Ca3GeO (space group Imma); DFT-r2SCAN; calculated band-gap energy 0.4 eV [experiment: optical gap = 0.8 eV (from a Tauc plot for a direct gap, at room temperature, by diffuse reflectance, on a pressed powder)]
MgLaMn2Al (space group I-4m2); PBEsol+SOC; calculated band-gap energy 0.0 eV